First-principles data

We ran AM05 on the Mo_Mn defect in TiW2Mn [P4/nmm] (dopant: Mo, 25%) and found that its average DOS within approximately ±0.4 eV of the Fermi level is 0.657 states/eV per atom. We ran PBEsol on the (0 0 1) surface of Y5NiSe4 [I4/m] (11.4 Å thick film) and found that its specific surface energy is 0.70 J/m^2. When the Au_Cu defect in UCu2As2 [P-3m1] (1/12 substitution) is calculated with MS-B86bl (remark: doubtful: it includes the strain energy of another functional's geometry), the substitution energy E_sub is 0.19 eV. We ran MGGAC on the Ag_Ga (q = 0) defect (site 1 of 2) in NaAgGa2S4 [I-4] (32 atoms per supercell) and found that its net spin magnetization integrated over the cell is 2 Bohr magnetons and its maximum local spin moment is 0.298 Bohr magnetons. We ran HSE06 on the (1 0 0) surface of SrIr2As2 [I4/mmm] (4.0 Å thick film) and found that its calculated band gap E_g is 0.00 eV. When As2OSe2 [C2/m] is calculated with SevenNet-0+D3(BJ) (machine-learned potential), the maximum phonon frequency at Γ (simulation cell) is 596.5 1/cm. We ran PBEsol on KRb3CdP2 [R3m] and found that its formation energy from the elements is -0.31 eV/atom. We ran PBEsol on the (0 0 1) surface of Bi2O2S [Pnnm] (9.5 Å thick film) (remark: doubtful: this method may have relaxed the cell to another structure than the given one) and found that its calculated lowest direct band-gap energy E_dir is 0.388 eV. We ran HSEsol on TaVPd6 [P4/mmm] and found that its average DOS within approximately ±0.4 eV of the Fermi level is 0.208 states/eV per atom and its maximum local spin moment is 2.200 Bohr magnetons. In experiments on undoped GaSe (P-6m2), the band gap is 2.0 eV (300 K). We ran HISS on the Na_Ga defect (site 1 of 2) in GaSe [P-6m2] (1/16 substitution) and found that its calculated largest spacing between adjacent energy levels near the Fermi level is 0.999 eV and its calculated HOMO-LUMO gap is 0.999 eV. We ran PBEsol on the (0 1 0) surface of wolframite-type ScNbO4 (17.0 Å thick film) and found that its electron affinity is 3.45 eV. When the Bi_Cu defect (4-fold site) in dolerophanite (Cu2SO5) (dopant: Bi, 25%) is calculated with r2SCAN, the net spin magnetization integrated over the cell is 1.999 Bohr magnetons and the maximum local spin moment is 0.624 Bohr magnetons. We ran HSE06 on MgAg2SiS4 [I-42m] and found that its formation energy from the elements is -0.76 eV/atom. We ran PBEsol on a (100) slab of MoCo2Pt (ca. 7 Å thick) and found that its average DOS within approximately ±0.2 eV of the Fermi level is 1.268 states/eV per atom, its electron spin polarization in an energy window around E_F is -29.12 % and its maximum local spin moment is 1.181 Bohr magnetons. We ran r2SCAN on the Si_P defect in Na2ThP2 [P-3m1] (1/18 substitution) and found that its a is 4.392 Å, its c is 7.406 Å, its avg. dopant–NN distance (7 neighbors) is 2.970 Å and its relative change in volume per atom is 0.644 %. When RbCdInIBr5 [P1] is calculated with r2SCAN (remark: doubtful: the cell and its end members may not have kept one structure), the mixing energy relative to RbCdInBr6 and RbCdInI6 in the P312 structure is -1.565 meV/atom.